DFT results

Task: estimate the HSE06+D3 result for beta-Ti3Au (space group Pm-3n).
Answer: a 4.988 Å
Measurements on Ti3Au (Pm-3n) find a = 5.097 Å (A15).

Q: What does HSE06 give for EuO (space group Fm-3m) (remark: of the electrons alone, at long wavelengths)?
A: The refractive index (RI) is 2.96 and the birefringence is 0.000.
Experiment gives it a refractive index of 2.25 (at 4f-5d absorption edge).

Q: What does PET-OMat (a learned potential that was trained on PBE), at its own relaxed structure and not DFT's give for Ta5Ge3 (space group I4/mcm)?
A: The average volume per atom is 17 A^3/atom.

Q: What does r²SCAN give for Mg$_{7}$Si$_{4}$O$_{14}$(OH)$_{2}$ (space group C2)?
A: The formation enthalpy is -2.8 eV per atom.

Q: What does SCAN give for VMoO$_{5}$ (space group P4/n) (remark: in its own antiferromagnetic order)?
A: The magnetic moment is 0.0 μ_B/atom.

Task: estimate the B3LYP result for chalcopyrite CuInSe$_{2}$.
Answer: modulus of elasticity in shear (isotropic) 23.4 GPa, tensile modulus (isotropic) 60.5 GPa, effective isotropic Poisson ratio 0.296, single-crystal elastic constant C11 67.7 GPa, single-crystal elastic constant C12 39.2 GPa and single-crystal elastic constant C13 40.1 GPa
Experiment gives it a shear modulus of 21.81 GPa (polycrystal, 295 K, from pulse-echo speeds of sound), a Young's modulus of 68.8 GPa (chalcopyrite, ultrasound) and a Poisson's ratio of 0.35 (polycrystal, 295 K, from pulse-echo speeds of sound).

Q: What does PBEsol give for wolframite-type MgMoO$_{4}$?
A: The ε$_{∞}$ is 4.87.

Q: What does HSE06+D3 give for griceite (LiF)?
A: The maximum phonon frequency at Γ with the non-analytical term correction is 682 1/cm and the LO(Γ) frequency is 682 1/cm.
In experiments on it, the zone-centre LO phonon is 685 cm⁻¹ (NaCl type, infrared reflection analysis).

Q: What does r2SCAN+D4 give for TiNi austenite?
A: The average volume per atom is 13 A^3/atom.
When TiNi (P21/m) is measured, the volume is 13.68 Å³/atom (diffraction).

Q: What does r²SCAN give for FeGdO3 (space group Pnma)?
A: The formation enthalpy is -2.8 eV per atom.
In experiments on it, the formation enthalpy is -1360 kJ/mol (298.15 K, solid-state electrochemical cells and DSC).

Task: estimate the vdW-DF2 result for rutile-type MnF$_{2}$ (remark: without LO-TO splitting).
Answer: highest phonon wavenumber at q = 0 (without LO–TO splitting) 436 1/cm
When it is measured, the highest zone-centre phonon is 476 cm⁻¹ (polarized Raman scattering at room temperature).

Task: estimate the BEEF-vdW result for rutile SnO$_{2}$ (space group P4$_{2}$/mnm).
Answer: compression modulus 166 GPa
As measured, SnO2 (P42/mnm) has a bulk modulus of 212.3 GPa (adiabatic).

Q: What does RPBE give for rhombohedral S (space group R-3) (remark: it relaxed far from the starting structure)?
A: The average volume per atom is 47 A^3/atom.
In the lab, it shows a volume of 24.10 Å³/atom (diffraction).

Q: What does RPBE give for CsCl-type TlCl?
A: The single-crystal elastic constant C33 is 32.2 GPa, the single-crystal elastic constant C44 is 1.0 GPa and the single-crystal elastic constant C66 is 1.0 GPa.
Experiment gives it a C44 of 7.6 GPa (single crystal).

Q: What does r2SCAN-L give for Fe$_{3}$Al$_{2}$Si$_{4}$ (space group Cmcm)?
A: The spin magnetic moment μ$_{S}$ on the iron atom is 0.00 μB.

Q: What does r2SCAN+rVV10 give for Cs$_{2}$ZnGe$_{3}$Se$_{8}$ (space group P2$_{1}$2$_{1}$2$_{1}$)?
A: The average volume per atom is 30 A^3/atom.
When it is measured, the volume is 30.14 Å³/atom (293 K, diffraction).

Task: estimate the rev-vdW-DF2 result for zincite (ZnO).
Answer: longitudinal sound velocity 5.83 km/s, transverse acoustic velocity 2.70 km/s and Debye temperature 393 K
Experimentally, it has a longitudinal speed of sound of 6.4 km/s (300 K), a transverse speed of sound of 2.84 km/s (Voigt-Reuss-Hill average of measured elastic constants) and a Debye temperature of 440 K (calorimetric, adiabatic calorimetry below 20 K).

Task: estimate the revPBE result for Tl$_{2}$TeBr$_{6}$ (space group P4/mnc) (remark: it relaxed far from the starting structure).
Answer: average volume per atom 42 A^3/atom
As measured, it has a volume of 33.10 Å³/atom (diffraction).

Q: What does LC-ωPBE give for Li$_{2}$ZnSnSe$_{4}$ (space group Pc) (on the r2SCAN structure)?
A: The calculated E$_{g}$ (direct) is 7.18 eV.
Experimentally, it has a band gap of 1.87 eV (monoclinic).

Q: What does GLLB-SC give for K$_{2}$CuGa$_{3}$Se$_{6}$ (space group C2/c) (on the r2SCAN+rVV10 structure)?
A: The calculated E$_{g}$ (direct) is 2.74 eV.

Q: What does B3LYP give for wurtzite MgTe (space group P63mc)?
A: The calculated energy band gap is 3.6 eV.
Measurements on it find a band gap of 3.49 eV (β, wurtzite, direct).

Q: What does rVV10 give for cubic BaZrO$_{3}$ (space group Pm-3m)?
A: The a is 4.242 Å.
In experiments on it, a = 4.192 Å (cubic perovskite, powder, 300 K, X-ray diffraction).

Q: What does HSEsol give for AlB2-type ScB$_{2}$?
A: The average volume per atom is 10 A^3/atom.
Measurements on ScB2 (P6/mmm) find a volume of 10.08 Å³/atom (diffraction).

Task: estimate the vdW-DF-cx result for chalcopyrite CdGeP$_{2}$.
Answer: a 5.738 Å and c 10.829 Å
In experiments on CdGeP2 (I-42d), a = 5.741, c = 10.775 Å.